| formula | symmetry | system | lab value | method | remark | result |
|---|---|---|---|---|---|---|
| WO$_3$ | P4/nmm, No. 129 | +3% uniaxial strain along [110], other dimensions held | - | PBEsol | - | energy difference ΔE with respect to the unstrained lattice 20.02 meV atom⁻¹; uniaxial stress (+ tensile, − compressive) 15.20 GPa |
| Fe$_4$Co$_3$Pt | P4/mmm, No. 123 | +2% biaxial strain in the (100) plane, other dimensions held | - | PBE | - | net magnetization 2.15 μB per atom |
| HfSiO4 | P-421m | at 10 GPa | HfSiO4 (amorphous) at ambient pressure: band gap 6.0 eV | HSE06 | - | calculated bandgap 4.88 eV |
| SnGe2Si3N8 | Pm | +2.4% biaxial strain in the (001) plane | - | PBE | - | conduction-band effective mass 0.35 m₀ |
| Ge$_2$Bi$_2$Te$_5$ | Cm, No. 8 | +2% biaxial strain in the (100) plane, other dimensions held | - | PBEsol | - | energy difference ΔE with respect to the unstrained lattice 7.544 meV atom⁻¹; average of the two in-plane principal stresses (tension taken as positive) 1.737 GPa |
| HfGeO$_4$ | Cmmm, No. 65 | - | - | PBE | without LO-TO splitting | highest-frequency Γ mode without LO–TO splitting 774 cm-1 |
| KO$_3$Cl phase II | - | - | KO3Cl (P21/m): band gap 8.0 eV (reflection and photoemission yield spectra) | HSE06@PBE | - | calculated bandgap 6.76 eV |
| InScO$_3$ | P3m1, No. 156 | - | - | LAK | - | V/N 12.1 A^3/atom |
| Ta2S5 | Cmmm | - | - | r2SCAN | - | formation enthalpy -0.76 eV/atom |
| MoWO$_5$ | Pmc2$_1$, No. 26 | - | - | PBEsol | - | formation enthalpy -1.94 eV/atom |
| Pb$_2$ZnS$_2$Te | I4mm, No. 107 | at 3 GPa | - | LDA | - | V/N 25.5 A^3/atom |
| Cu3NbS2Te2 | Cmm2 | - | - | PBEsol | - | formation enthalpy -0.27 eV/atom |